{"compound": "LaSc2Ga2", "space_group": "I4/mmm", "method": "r2SCAN meta-GGA", "calculated energy band gap [eV]": 0.00}
{"compound": "Aurivillius-phase BaBi2Ta2O9", "space_group": "I4/mmm", "method": "GW (G₀W₀@r2SCAN)", "calculated energy band gap [eV]": 3.61}
{"compound": "beta-MoSi2", "method": "GW (G₀W₀@HSE06)", "calculated energy band gap [eV]": 0.36}
{"compound": "K2TlNiF6", "space_group": "R-3", "method": "HSE06 hybrid DFT", "calculated energy band gap [eV]": 1.91}
{"compound": "Sb2P4O13", "space_group": "C2/c", "method": "HSE06 hybrid DFT", "calculated energy band gap [eV]": 5.96}
{"compound": "MgSe2O7", "space_group": "P-1", "method": "HSE06 hybrid DFT", "calculated energy band gap [eV]": 5.28}
{"compound": "PtScF7", "space_group": "P2_1/c", "method": "r2SCAN meta-GGA", "calculated energy band gap [eV]": 2.72}
{"compound": "Co2C", "space_group": "Pnnm", "method": "HSE06 hybrid DFT", "calculated energy band gap [eV]": 0.00}
{"compound": "NaCdPuCl6", "space_group": "P-31c", "method": "HSE06 hybrid DFT", "calculated energy band gap [eV]": 3.68}
{"compound": "Li2ThSnCl8", "space_group": "P-1", "method": "HSE06 hybrid DFT", "calculated energy band gap [eV]": 4.27}
{"compound": "Zn4MnTe5", "space_group": "I-4", "method": "HSE06 hybrid DFT", "calculated energy band gap [eV]": 2.54}
{"compound": "BaYAgTe2S", "space_group": "Cmcm", "method": "HSE06 hybrid DFT", "calculated energy band gap [eV]": 1.55}
{"compound": "GaCrS3", "space_group": "C2/c", "method": "HSE06 hybrid DFT", "calculated energy band gap [eV]": 1.96}
{"compound": "o-SiP", "method": "HSE06 hybrid DFT", "calculated energy band gap [eV]": 1.87, "measured": "band gap 1.71 eV"}
{"compound": "Ca2RhIn6", "space_group": "P-3m1", "method": "r2SCAN meta-GGA", "calculated energy band gap [eV]": 0.00}
{"compound": "Pd2Pt6B", "space_group": "Fm-3m", "method": "r2SCAN meta-GGA", "calculated energy band gap [eV]": 0.00}
{"compound": "CeRuS3", "space_group": "Pnma", "method": "HSE06 hybrid DFT", "calculated energy band gap [eV]": 1.04}
{"compound": "CrTiTaO6", "space_group": "P-31c", "method": "r2SCAN+U", "calculated energy band gap [eV]": 2.27}
{"compound": "VMo2B2", "space_group": "Cmmm", "method": "r2SCAN meta-GGA", "calculated energy band gap [eV]": 0.00}
{"compound": "Li2RhAl", "space_group": "F-43m", "method": "r2SCAN meta-GGA", "calculated energy band gap [eV]": 0.00}
{"compound": "Rb6HBr3Cl2", "space_group": "C2/m", "method": "HSE06 hybrid DFT", "calculated energy band gap [eV]": 4.59}
{"compound": "Sr3IrSb3", "space_group": "C2/m", "method": "r2SCAN+rVV10", "calculated energy band gap [eV]": 0.00}
{"compound": "Cu2IrS4", "space_group": "Imma", "method": "r2SCAN meta-GGA", "calculated energy band gap [eV]": 0.00}
{"compound": "γ-Cd(OH)2", "method": "HSE06 hybrid DFT", "calculated energy band gap [eV]": 3.43, "measured": "Cd(OH)2 (P-3m1): band gap 4.45 eV (nanostructure, 40 nm, optical absorption)"}
{"compound": "Sb2Te3", "space_group": "C2/m", "method": "HSE06 hybrid DFT", "calculated energy band gap [eV]": 0.58, "measured": "Sb2Te3 (layered quintuple-layer structure, R-3m): band gap 0.2 eV (scanning tunneling spectroscopy)"}
{"compound": "Li2Ca3Br8", "space_group": "Cmce", "method": "r2SCAN+rVV10", "calculated energy band gap [eV]": 5.08}
{"compound": "MnNiPtCu", "space_group": "F-43m", "method": "r2SCAN meta-GGA", "calculated energy band gap [eV]": 0.00}
{"compound": "chalcopyrite CdGeP2", "method": "GW (G₀W₀@r2SCAN)", "calculated energy band gap [eV]": 1.65, "measured": "band gap 1.8 eV (0 K)"}
{"compound": "CaCu3Sn2", "space_group": "C2/m", "method": "r2SCAN meta-GGA", "calculated energy band gap [eV]": 0.00}
{"compound": "TlFe2PdBr8", "space_group": "Cm", "method": "r2SCAN+U+rVV10", "calculated energy band gap [eV]": 0.71}
{"compound": "Tl2BaRuF8", "space_group": "P2/m", "method": "HSE06 hybrid DFT", "calculated energy band gap [eV]": 2.64}
{"compound": "La2ZnSi2", "space_group": "C2/m", "method": "r2SCAN meta-GGA", "calculated energy band gap [eV]": 0.00}